crystal	space group	case	theory	remark	result	experimental value
Rh2ZnGe	P4/mmm	-	DFT (LDA)	-	formation energy per atom -0.50 eV/atom	-
CuAgCdSnS4	I-4	-	PET-MAD-S 1.6 (machine-learned potential)	-	single-crystal elastic constant C44 25.42 GPa; ν_VRH 0.373; longitudinal acoustic velocity (polycrystalline average) 4.176 km s⁻¹; S-wave velocity of the polycrystalline material 1.880 km s⁻¹; θD from the mean sound velocity 222.6 K	-
MnCr2CuN	P4/mmm	-	DFT (r2SCAN)	-	density 6.547 g/cm^3; mean NN distance 2.111 Å; lattice parameter a 3.881 Å; cell parameter along the c axis 3.982 Å; mean distance d_avg of the 2 nearest atoms from the Cr site 1.940 Å	-
Hf4Au4InGa3	P-43m	at 4 GPa	hybrid DFT (HSE06)	without LO-TO splitting	top zone-centre optical mode 204 cm^-1	-
Ga3AsP2	Cmc21	-	DFT (r2SCAN)	-	softest optical mode frequency at q = 0 (negative if unstable) 65.59 cm^-1; lattice thermal conductivity at 300 K, averaged over x, y and z 41.12 W/(m K); isotopically pure lattice thermal conductivity κ_pure at 300 K, averaged over x, y and z 42.42 W/(m K)	-
CaCo2Si2	I4/mmm	-	DFT-PBEsol	-	mean density of states in a window of roughly ±0.2 eV centred on EF 0.420 states/eV per atom; intraband plasma frequency ωp (isotropic average) 4.094 eV; ħω_p,ab 3.676 eV; intraband plasma frequency ωp (E ∥ c) 4.823 eV; directionally averaged resistivity–mean free path product 14.92 10⁻¹⁶ Ω m²; basal-plane ρλ 17.08 10⁻¹⁶ Ω m²	-
HfZrS3Te	P3m1	-0.75% equibiaxial strain in (0001)	rVV10	without LO-TO splitting	top zone-centre optical mode 321 cm^-1	-
RbAlIn2I6	R3	-	DFT-PBEsol	-	softest optical mode frequency at q = 0 (negative if unstable) 21.94 cm^-1	-
CsKC8N6	Cm	-	PET-MAD-S 1.6 (machine-learned potential)	-	average volume per atom 20.2 Å^3/atom	-
CdHg2Zn2O5	R3m	-	hybrid DFT (HSE06)	-	formation energy per atom -0.80 eV/atom	-
Cd3In3P3SeS2	Cm	-	MACE-MPA-0 (machine-learned potential)	-	GH 20.44 GPa; VRH-averaged elastic modulus E 54.68 GPa; frequency of the highest optical mode at Γ in the computed cell 313.1 cm^-1; mixing enthalpy with respect to R3m CdInPS and R3m CdInPSe -1.777 meV atom⁻¹; ν_VRH 0.337; longitudinal acoustic velocity (polycrystalline average) 4.195 km s⁻¹	-
BaSe2	I4/mcm	-	DFT (r2SCAN)	-	average volume per atom 31.7 Å^3/atom	BaSe2 (C2/c): volume 33.10 Å³/atom (diffraction)
NbSn3S7Se	P3m1	-	hybrid DFT (HSE06)	doubtful: it includes the strain energy of another functional's geometry	formation energy per atom -0.55 eV/atom	-
MgGeP2O8	C2/m	-	hybrid DFT (HSE06)	-	calculated direct band gap 5.657 eV	-
TaHfMoP3	R3	-	DFT (r2SCAN)	-	density 9.489 g/cm^3; mean NN distance 2.525 Å; lattice parameter a 5.783 Å; cell parameter along the c axis 9.938 Å; mean distance d_avg of the 6 nearest atoms from the Hf site 2.561 Å	-
AgH4MoNO4	I-4	-	PET-OMAD-S+D3(BJ) (machine-learned potential)	without LO-TO splitting	top zone-centre optical mode 3175 cm^-1	-
InAsO2	R-3m	-	DFT-PBEsol	-	average volume per atom 14.5 Å^3/atom	-
Pd5Sn7	I4mm	-	DFT-PBEsol	-	formation energy per atom -0.46 eV/atom	-
YNb2Al4	I4/mmm	-	PBEsol+DMFT	-	largest long-lived d-shell local moment in the paramagnetic state 0.129 μ_B; maximum instantaneous local moment of a d shell 1.759 μ_B; quasiparticle mass renormalisation 1.076	-
BeZnTe2	Pmn21	uniaxially strained by -2.4% along [001]	DFT-PBEsol	-	average volume per atom 24.6 Å^3/atom	-
NaGaSTe	P-3m1	on the lattice of InGaSTe	rVV10	-	softest optical mode frequency at q = 0 (negative if unstable) -32.71 cm^-1	-
CaSc2O4	P21/m	-	DFT-PBEsol	-	formation energy per atom -3.42 eV/atom	-
scheelite-type ScVO4	I41/a	-	r2SCAN+D3(BJ)	-	average volume per atom 10.3 Å^3/atom	ScVO4 (I41/amd): volume 11.79 Å³/atom (296 K, diffraction)
Au3Ag4	Immm	-	DFT (r2SCAN)	-	mean density of states in a window of roughly ±0.2 eV centred on EF 0.227 states/eV per atom	-
Mn2FeIn	F-43m	-	DFT-PBEsol	not the ground state; without LO-TO splitting	top zone-centre optical mode 256 cm^-1	-
Ca3Ta2O8	C2/m	-	PET-OMat-S+D3(BJ) (machine-learned potential)	-	average volume per atom 14.7 Å^3/atom	-
NaNbO3	P4mm	-	DFT (r2SCAN)	-	average volume per atom 12.5 Å^3/atom	NaNbO3 (Pbcm): volume 11.89 Å³/atom (diffraction)
AlInGa2O6	Cm	-	rVV10	-	calculated energy gap 1.88 eV	-
LaRu2B2	Fddd	-	optB88-vdW	-	average volume per atom 15.4 Å^3/atom	-
Y5InN6	P2/m	+1.6% equibiaxial strain in (010)	hybrid DFT (HSE06)	-	average volume per atom 14.5 Å^3/atom	-
BaTiN2	I-42d	under 10 GPa pressure	hybrid DFT (HSE06)	-	calculated direct band gap 2.849 eV	-
MnGaSi	I4/mmm	+2% equibiaxial strain in (001)	HISS	-	average volume per atom 13.3 Å^3/atom	-